First-principles data

* HgIn2Te2 (Ibam): r2SCAN ΔHf -0.11 eV per atom
* zinc-blende GeSi (F-43m): r2SCAN ΔHf 0.01 eV per atom
* BiInTe (P21/m): r²SCAN+rVV10 ΔHf -0.30 eV per atom
* rock-salt ZrN (Fm-3m): r2SCAN ΔHf -1.94 eV per atom; vs measured: formation enthalpy = -365.5 kJ/mol (B1)
* BLiO4Si (I-4): r2SCAN ΔHf -2.77 eV per atom
* O2ZnZr4 (Cmcm): r2SCAN ΔHf -1.70 eV per atom
* Cd2Zn2TeS3 (C2): r²SCAN+rVV10 ΔHf -0.76 eV per atom
* TaB (Cmcm): PBEsol ΔHf -0.88 eV per atom
* O6TaTi2 (C2/m): r²SCAN+U ΔHf -3.21 eV per atom
* Ba3Zr2O7 (I4/mmm): HSE06 ΔHf -3.29 eV per atom
* Ga2MgNi3 (P63/mmc): r2SCAN ΔHf -0.36 eV per atom
* AlCNSi (P3m1): r2SCAN ΔHf -0.46 eV per atom
* AlBCu2O4 (I-4): r2SCAN ΔHf -1.86 eV per atom
* CuF6Ta (R-3): r²SCAN+rVV10 ΔHf -2.92 eV per atom
* BaN2 (C2/c): PBEsol ΔHf -0.67 eV per atom; vs measured: formation enthalpy = -41 kcal/mol (298 K)
* zinc-blende BP (F-43m): r²SCAN+U+rVV10 ΔHf -0.49 eV per atom; vs measured: formation enthalpy = -115 kJ/mol (give or take 0.024, from β-rhombohedral boron and white phosphorus, at 298 K, by fluorine combustion calorimetry)
* chalcopyrite CuAlSe2 (I-42d): r2SCAN ΔHf -0.75 eV per atom
* AlCrF6 (Fm-3m): r²SCAN+U ΔHf -3.44 eV per atom
* C2Co3O10Se2 (C2/m): r²SCAN+U ΔHf -1.20 eV per atom
* Mg8Pt2Sn (C2/m): r2SCAN ΔHf -0.48 eV per atom
* ordered Sc0.25Ga0.75N (Cm): r2SCAN ΔHf -0.90 eV per atom
* RbSnCl3 (R3c): r²SCAN+rVV10 ΔHf -1.67 eV per atom
* Zn2Sn2SbAs3 (C2): r²SCANh ΔHf -0.23 eV per atom
* TiO (P-62m): PBEsol ΔHf -2.71 eV per atom; vs measured: TiO (phase not stated): formation enthalpy = -520 kJ/mol
* trirutile O6V2W: r²SCAN+U ΔHf -2.42 eV per atom
* Na4O8Pt3 (R-3m): r2SCAN ΔHf -1.15 eV per atom
* CsLiZnTe2 (I-4m2): r²SCAN+rVV10 ΔHf -1.05 eV per atom
* B3O6Sc (Ibam): r2SCAN ΔHf -2.85 eV per atom
* β-O2Sb: r2SCAN ΔHf -1.50 eV per atom; vs measured: Sb2O4 (phase not stated): formation enthalpy = -895.81 kJ/mol (298 K)
* AlCaLa3O8Sr (Amm2): HSE06 ΔHf -3.20 eV per atom
* GeRa2S4 (Pnma): r²SCAN+rVV10 ΔHf -1.68 eV per atom
* BiSc6Te4 (Cmcm): r2SCAN ΔHf -1.06 eV per atom